r²SCAN run on PdPtAgGa (space group #139), -2% biaxial strain in the (001) plane finished: V/N = 15.1 Å3/atom
SevenNet-0 (machine-learned potential) run on ordered LiCl₀.₅Br₀.₅ (space group #115), at 1 GPa finished: V/N = 22.4 Å3/atom
r²SCAN run on TiVC (space group #122) finished: V/N = 12.0 Å3/atom
r2SCAN+D3(BJ)-ATM run on ZnS (space group #136) finished: V/N = 20.3 Å3/atom [expt.: ZnS (10-layer polytype, P63mc): volume 19.76 Å³/atom (diffraction)]
r2SCAN+rVV10 run on Ba₃SrNb₂O₉ (space group #164) finished: V/N = 15.4 Å3/atom [expt.: Ba3SrNb2O9 (P63/mmc): volume 16.33 Å³/atom (diffraction)]
SG4 run on AgAlSiO₄ (space group #82) finished: V/N = 13.3 Å3/atom
MACE-MPA-0 (machine-learned potential) run on In2Al2PSb3 (space group R3m) finished: V/N = 30.0 Å3/atom
PET-OMAD-S (machine-learned potential) run on IrAgCu₃ (space group #8), +2.4% biaxial strain in the (001) plane finished: V/N = 13.5 Å3/atom
GGA-PBEsol run on Mg2InGa3O8 (space group R-3m) finished: V/N = 11.0 Å3/atom
HISS run on Hg3MgSSe3 (space group Pm) finished: V/N = 27.2 Å3/atom
GGA-PBEsol run on LiPbNO (space group #160) finished: V/N = 14.5 Å3/atom
GGA-PBEsol run on ordered KSe₀.₅S₀.₅ (space group #186) finished: V/N = 31.0 Å3/atom
r2SCAN+SOC run on HfZrCSe (space group #186) finished: V/N = 16.2 Å3/atom
PET-OMAD-S+D3(BJ) (machine-learned potential) run on Li₂Ga₂SeSTe₂ (space group #1) finished: V/N = 23.8 Å3/atom
HISS run on Al₅PBi₂Sb₂ (space group #160), -0.8% biaxial strain in the (0001) plane finished: V/N = 27.7 Å3/atom
rMS-RPBEl run on ScInZr₂C₄ (space group #65) finished: V/N = 13.3 Å3/atom